Simulation summary

Crystal	Symmetry	System	Method	Remark	Result	lab value
B3AlP3As	Pmm2	-	GFN1-xTB (tight binding)	-	computed band gap 0.81 eV	-
orthorhombic BaIn2B2O7	Cmcm, #63	-	HSE06+BSE	-	refractive index at 589 nm with excitons 1.895	-
cubic ScAuPd4	F-43m, #216	keeping the ErAuPd4 lattice	r²SCAN	-	bulk modulus 127 GPa	-
tetragonal Fe4PtPd2Ni3	P4mm, #99	-	HSE	-	density of states within about 0.2 eV of the Fermi level 0.417 states/eV per atom; spin polarisation near the Fermi level -45.12 %; largest spin moment on one atom 3.472 μB	-
tetragonal Rb3MnCl5	I4/mcm, #140	-	r²SCAN	-	shear modulus (Hill average) 8.69 GPa; Young's modulus (Hill average) 21.85 GPa; elastic constant C11 22.31 GPa; elastic constant C12 8.24 GPa; elastic constant C13 12.50 GPa; elastic constant C33 25.30 GPa	-
tetragonal Rb5RhSeO2	P4/mmm, #123	-	DFT-LDA	-	computed band gap 0.64 eV	-
orthorhombic AgCd2GaO4	Fmm2, #42	-	SCAN+rVV10	-	reflectance at 589 nm 13.64 %; refractive index at 589 nm 2.049; extinction coefficient at 589 nm 0.440; refractive index at 193 nm 1.925; extinction coefficient at 193 nm 0.599	-
rhombohedral Al3VO7	R3m, #160	keeping the Ga3VO7 lattice	GGA-PBEsol	doubtful	mean electron effective mass 5.11 electron masses	-
monoclinic Sr2CdO2I2	C2/m, #12	-	GGA-PBEsol	-	static dielectric constant 11.4	-
ScY2Ga2N5	Imm2	-	PET-OMAD-S (machine-learned potential)	-	bulk modulus 138 GPa	-
rhombohedral InGa6As3Sb4	R3m, #160	(0001)-plane biaxial strain: -2%	r²SCAN	-	volume 26.3 Å³ per atom	-
Ag3AuTe2	I4132	-	r2SCAN+D3(BJ)	-	computed band gap 0.30 eV	band gap 0.58 eV (cubic petzite, powder, 300 K, UV-Vis-NIR diffuse reflectance)
monoclinic Au7Al3	C2/m, #12	-	r2SCAN+SOC	-	density of states within about 0.2 eV of the Fermi level 0.230 states/eV per atom	-
hexagonal UHg2	P6/mmm, #191	-	HSE	-	density of states within about 0.2 eV of the Fermi level 0.358 states/eV per atom; spin polarisation near the Fermi level 9.07 %; largest spin moment on one atom 2.790 μB	-
NOClF4	I4cm	at 1 GPa	PBEsol+D3(BJ)	-	hole mass (harmonic mean over directions) 4.891 m_e	-
tetragonal TaCoGe2	P4/nmm, #129	-	HSEsol	-	density of states within about 0.2 eV of the Fermi level 0.302 states/eV per atom	-
Hf10PdPt	C2/m	on the lattice of Ti10PdPt	GGA-PBEsol	-	bulk modulus 272 GPa	-
rhombohedral In2O6BrCl	R3m, #160	-	GGA-PBEsol	-	bulk modulus 17 GPa	-
tetragonal ZrCuGe	P4/nmm, #129	-	GGA-PBEsol	-	formation energy -0.66 eV per atom	-
cubic CrAl	Fd-3m, #227	(110)-plane biaxial strain: -1.5%	HSE	-	computed smallest direct gap 1.776 eV; largest spin moment on one atom 2.981 μB	-
tetragonal Sc4PSe3	I4/mmm, #139	-	r²SCAN	-	elastic constant C33 168.2 GPa; elastic constant C44 39.25 GPa; Poisson's ratio (Hill average) 0.247; longitudinal speed of sound in a polycrystal 5.879 km/s; transverse speed of sound in a polycrystal 3.406 km/s; elastic Debye temperature 414.6 K	-
Rh	Fm-3m	-	DFT-LDA	-	density of states within about 0.2 eV of the Fermi level 1.327 states/eV per atom; mean Fermi velocity 6.064 10⁵ m/s	-
rhombohedral Sb3AsSe3	R-3m, #166	-	PET-OMat-S (machine-learned potential)	doubtful: it includes the strain energy of another functional's geometry	formation energy -0.17 eV per atom	-
Hg2Be3Se5	R3m	-	r²SCAN	-	volume 21.7 Å³ per atom	-
orthorhombic Ga4BPAs4	Imm2, #44	biaxially strained by +2% in the (100) plane, cell otherwise fixed	GW (G0W0@r2SCAN)	-	computed band gap 0.90 eV	-
trigonal BaBi2S6	P-31m, #162	-	GGA-PBEsol	-	lowest optical phonon at the zone centre (negative if imaginary) 15.87 cm⁻¹	-
ScNi3Si2	P6/mmm	-	AM05	-	computed band gap 0.00 eV	-
hexagonal LaSH	P-6m2, #187	P = 6 GPa	DFT-LDA	-	computed smallest direct gap 2.068 eV	-
tetragonal SrPdCuGe2	I-4m2, #119	-	MACE-MPA-0 (machine-learned potential)	-	bulk modulus 68 GPa	-
rhombohedral Zr4MoN5	R-3m, #166	-	GGA-PBEsol	-	density of states within about 0.2 eV of the Fermi level 0.446 states/eV per atom	-
rhombohedral VPbO2	R-3m, #166	moments aligned ↑↑↓↓	HSE	-	net magnetic moment 0.00 μB per atom	-
tetragonal Fe3Al5	P4/mmm, #123	-	r²SCAN	-	formation energy -0.23 eV per atom	-